Calculated properties

Calculations on tetragonal Si2Ti (space group I4/mmm, No. 139) with DFT-LDA yield a volume of 14 Å³ per atom. Experimentally, Si2Ti (Fddd) has a volume of 14.14 Å³/atom (diffraction).
With PBE0@PBE, we obtain for rhombohedral ordered Ga0.5In0.5N (space group R3m, No. 160) a computed smallest direct gap of 1.773 eV. In the lab, Ga0.5In0.5N (alloy, wurtzite, P63mc) shows a band gap of 1.75 eV (film, 295 K, optical absorption).
Calculations on orthorhombic ordered Sn0.5Si0.5O2 (space group Cmmm, No. 65) with GGA-PBE yield a formation energy of -1.9 eV per atom.
With PBE+D3(BJ), we obtain for tetragonal Cl4Sn (space group I4/mmm, No. 139) a density of 3.200 g/cm³, a mean distance to the nearest neighbour of 2.425 Å, a lattice constant a of 5.175 Å, a lattice constant c of 10.10 Å and a mean distance from the Cl site to its first shell of neighbours of 2.497 Å.
With GGA-PBEsol, we obtain for Heusler Ni2ScSn (remark: without LO-TO splitting) a highest zone-center phonon frequency of 248 cm⁻¹.
With SevenNet-0 (machine-learned potential), we obtain for LaB6 (space group Pm-3m) (+3% uniaxial strain along [001]) a volume of 10 Å³ per atom. Measurements on unstrained LaB6 (Pm-3m) find a volume of 10.26 Å³/atom (diffraction).
Calculations on zincblende Sn0.5Ge0.5 (-0.8% isotropic strain within the (001) plane) with GGA-PBE yield a density of states within about 0.2 eV of the Fermi level of 0.052 states/eV per atom, an energy relative to the unstrained cell of 0.945 meV/atom and a mean in-plane stress, positive in tension of -0.632 GPa.
Calculations on w-BN (space group P63mc) (at 10 GPa) with r²SCAN yield a computed smallest direct gap of 9.078 eV. Measurements on BN (hexagonal layered, P63/mmc) find a smallest direct gap of 6.36 eV (film, 300 K, photocurrent excitation spectroscopy).
With LAK, we obtain for rhombohedral B6Ti2V (space group R-3m, No. 166) a density of states within about 0.4 eV of the Fermi level of 0.258 states/eV per atom.
With AM05, we obtain for SeZn (under 1 GPa pressure) a volume of 22 Å³ per atom. Measurements on SeZn (F-43m) at ambient pressure find a volume of 22.55 Å³/atom (diffraction).
Calculations on rocksalt INa with GW (G0W0@PBE) yield a computed smallest direct gap of 5.637 eV. Experimentally, it has a band gap of 5.8 eV.
With GGA-PBEsol, we obtain for tetragonal Al5RhSc2 (space group I4/mmm, No. 139) a volume of 16 Å³ per atom.
With r²SCAN, we obtain for rhombohedral CNNaO (space group R3m, No. 160) a lattice constant a of 3.561 Å, a lattice constant c of 15.07 Å, a density of 1.957 g/cm³, a mean distance to the nearest neighbour of 1.504 Å, a shortest distance from N to its first shell of neighbours of 1.186 Å and a longest distance from N to its first shell of neighbours of 1.186 Å. Measurements on CNNaO (R3m) find a = 3.576, c = 15.1 Å and a density of 1.937 g/cm³ (F5_1 type).
Calculations on 2H-CuInO2 (space group P63/mmc) with HSE yield a computed band gap of 1.8 eV.
Calculations on rock-salt ZrC (space group Fm-3m) with GGA-PBEsol yield an electron-phonon coupling constant λ of 0.172 and an electrons' mean free path at 300 K of 22.16 nm.
Calculations on CuAu-I Al0.5Ga0.5As with PET-OMAD-S (machine-learned potential) yield a bulk modulus of 65 GPa.